Computed values

Within PET-MAD-S 1.6 (machine-learned potential), cubic AlCu$_4$Y [#216] is found to have a bulk modulus of 103 GPa.
NiSn [P213] was studied in optB88-vdW, where its cell volume per atom equals 16.8 Å³ per atom. In experiments on NiSn (P63/mmc), the volume is 18.18 Å³/atom (diffraction).
Within N12, Cd3Hg2S4Te [Imm2] (+3% biaxial strain in the (100) plane) is found to have an E(ε) − E(0) of 11.27 meV/atom and an average in-plane stress (tensile positive) of 2.366 GPa.
monoclinic CaSr$_5$O$_6$ [#12] was studied in LDA (remark: doubtful: it includes the strain energy of another functional's geometry), where its formation enthalpy equals -3.14 eV per atom.
Within BEEF-vdW, cubic mercuric telluride [#216] ((001) in-plane biaxial strain of -4.5%) (remark: without LO-TO splitting) is found to have a top zone-centre optical mode of 104 cm-1. Measurements on HgTe (zinc blende, F-43m) find a highest zone-centre phonon of 116 cm⁻¹ (film, 1.5 K, resonant Raman scattering).
tetragonal Zn$_2$NiCu [#123] was studied in r²SCAN, where its formation enthalpy equals -0.17 eV per atom.
Within r²SCAN, tetragonal AlInHfY [#99] is found to have a formation enthalpy of -0.38 eV per atom.
monoclinic Ba$_4$AsBrCl$_4$ [#8] was studied in r²SCAN, where its CBM effective mass equals 0.52 m_0.
Within GGA-PBEsol, monoclinic Zn$_2$Hg$_2$Se$_3$Te [#8] ((001) in-plane biaxial strain of +2.4%) is found to have an E(ε) − E(0) of 6.282 meV/atom and an average in-plane stress (tensile positive) of 1.555 GPa.
tetragonal TiHfSi [#129] (uniaxial [110] strain of +2.4%) was studied in MACE-MPA-0 (machine-learned potential), where its lowest optical phonon frequency at Γ (imaginary shown as negative) equals 89.30 cm-1.
GeSi5C2 [R3m] was studied in r²SCAN (remark: without LO-TO splitting), where its top zone-centre optical mode equals 769 cm-1.
rhombohedral TlKI$_2$ [#160] (uniaxial [11$\bar{2}$0] strain of +4.5%) was studied in WC, where its E(ε) − E(0) equals 2.031 meV/atom and its uniaxial tensile stress (negative in compression) equals 0.338 GPa.
Within HISS, cubic PbMn$_3$ [#221] (remark: not the ground state) is found to have a cell volume per atom of 20.8 Å³ per atom.
Mg2Cd2ZnTe5 [R3m] was studied in mBJ, where its CBM effective mass equals 0.18 m_0.
Within revPBE0, AgScMnCl6 [P312] is found to have a maximum spin magnetic moment on a single atom of 4.648 μ_B.
orthorhombic LiKTe [#62] was studied in r2SCAN+rVV10, where its cell volume per atom equals 28.5 Å³ per atom. As measured, LiKTe (P4/nmm) has a volume of 30.12 Å³/atom (diffraction).
rhombohedral ZnMgSSe [#160] (at 0.5 GPa) was studied in HSE, where its theoretical E$_{gap}$ equals 2.77 eV.
Within GGA-PBEsol, 2H-CuScO$_2$ [#194] (at 2.5 GPa) (remark: without LO-TO splitting) is found to have a top zone-centre optical mode of 755 cm-1.
Within r²SCAN, trigonal Hf$_2$LiN$_3$ [#164] is found to have a mass density of 9.817 g/cc, an average nearest-neighbor distance of 2.177 angstrom, a cell parameter a of 3.206 angstrom, a cell length c of 7.712 angstrom and an average distance from the Li site to its 6 nearest neighbors of 2.357 angstrom.
Within GGA-PBEsol, rhombohedral GaHf$_2$C [#166] is found to have a formation enthalpy of -0.80 eV per atom.
monoclinic Pt$_2$CuSi [#12] was studied in r²SCAN, where its formation enthalpy equals -0.43 eV per atom.
tetragonal CoZn$_2$MnSe$_4$ [#111] (uniaxial [001] strain of +0.75%) was studied in AM05, where its net spin moment equals 0.94 μB per atom.
Within LDA, Cs2PtF4Cl2 [I4/mmm] is found to have a harmonic average of the effective mass of holes over crystal directions of 2.323 m_0.
Within HSE, orthorhombic ZnPd$_4$La [#65] ((100) in-plane biaxial strain of -1.5%) is found to have a lowest optical phonon frequency at Γ (imaginary shown as negative) of 54.99 cm-1.